DFT results

[rev-vdW-DF2] Mn2SSe2 [R-3m]: total magnetic moment per atom = 1.4 μ_B/atom
[PET-MAD-S 1.6+D3(BJ) (machine-learned potential)] As4Ga4HgSe [R3m], under uniaxial strain of +3.6% in the [1-100] direction: atomic volume = 24 Å^3/atom
[r²SCAN+D3(BJ)] neon [P63/mmc] (remark: doubtful: two programs disagree under rVV10): atomic volume = 17 Å^3/atom
[mTASK] Ag3Co5 [Pmm2]: density of states N(E) averaged over approximately EF ± 0.2 eV = 0.571 states/eV per atom, spin polarisation in the vicinity of the Fermi level = -61.26 %, maximum local spin moment = 2.129 μB
[PBE0] Hf3ZrPd4Ge4 [Pm], -0.5% biaxial strain in the (001) plane: strain energy per atom = 0.807 meV per atom, mean in-plane stress (negative in compression) = -1.536 GPa
[LDA (VWN)] Pd2Sn3Pb [Pn-3m]: calculated bandgap = 0.0 eV
[HSE06] Al3AsGaSb3 [P3m1] (remark: doubtful: it includes the strain energy of another functional's geometry): formation energy = -0.3 eV per atom
[PBEsol] Ca2N3PSnTi [Pm], (001) in-plane biaxial strain of +2.4%: calculated bandgap = 0.2 eV
[HSE06] Ag2ZrSSe2 [Cmc21]: calculated lowest direct bandgap = 1.639 eV
[HSE06+D3] Br3Sn [R-3]: calculated bandgap = 3.3 eV
[r²SCAN+rVV10] beta-stannous selenide: atomic volume = 26 Å^3/atom; vs experiment: SnSe (Fm-3m): volume 27.27 Å³/atom (diffraction)
[EAM (force field)] nickel: polycrystalline longitudinal elastic wave velocity vl = 5.730 km/s, isotropic aggregate VS = 3.092 km/s, Debye characteristic temperature from elastic data = 463.4 K; vs experiment: longitudinal speed of sound 5850 m/s, transverse speed of sound 3 km/s (isotropic), Debye temperature 450 K (low-temperature value)
[PBEsol] calcium nitride chloride [R-3m], +3% [1-100]/[11-20] shear strain: lowest optical phonon frequency at Γ (imaginary shown as negative) = 125.7 1/cm, average high-frequency dielectric constant = 4.746, long-wavelength refractive index n∞ averaged over polarisation directions = 2.179
[PBEsol] isoferroplatinum (FePt3), (001) in-plane biaxial strain of +1.6% (remark: not the ground state): atomic volume = 15 Å^3/atom; vs experiment: unstrained FePt3 (Pm-3m): volume 14.42 Å³/atom (diffraction)
[r2SCAN] Co2Cu3NiAl6 [Pm]: formation energy = -0.4 eV per atom
[HISS] wurtzite ZnSe [P63mc], -2.25% uniaxial strain along [1-100]: calculated lowest direct bandgap = 2.843 eV, harmonic mean of the directional hole effective masses = 0.376 m_e, strain energy per atom = 3.084 meV per atom, σ (uniaxial, tension positive) = -1.918 GPa; vs experiment: unstrained ZnSe (phase not stated): hole mass 0.6 m_e (300 K, zincblende and wurtzite not distinguished); unstrained ZnSe (wurtzite, P63mc): band gap 2.8 eV (300 K, direct)
[HSE06] CoCuIrTi [F-43m]: total magnetic moment per atom = 0.2 μ_B/atom
[rVV10] C5H5BrClN [Pca21], at p = 1 GPa: lowest optical phonon frequency at Γ (imaginary shown as negative) = 16.93 1/cm
[PBEsol] Sn2YZn [P4/nmm]: atomic volume = 22 Å^3/atom
[HSE06] Bi2GeO5 [Cmc21], (100) in-plane biaxial strain of +2%: calculated bandgap = 3.6 eV; vs experiment: Bi2GeO5 (orthorhombic, Cmc21): optical gap 3.35 eV (powder, nanostructure, from absorption edge near 370 nm, nanosheet microflowers, UV-vis diffuse reflectance)
[PBEsol] Au2Ba2LuTe6Y [C2/m]: mean Y-site bond distance (CN = 6) = 3.090 angstrom
[HSE12s] TlI-type stannous sulfide, (001) in-plane biaxial strain of +1%: calculated bandgap = 0.6 eV; vs experiment: unstrained SnS (orthorhombic, Pnma): band gap 1.09 eV (300 K)
[MS-PBEl] C4H10Se [P1]: harmonic mean of the directional hole effective masses = 5.163 m_e
[HSE06] Bi4Pt4Ti3 [I-42m]: formation energy = -0.7 eV per atom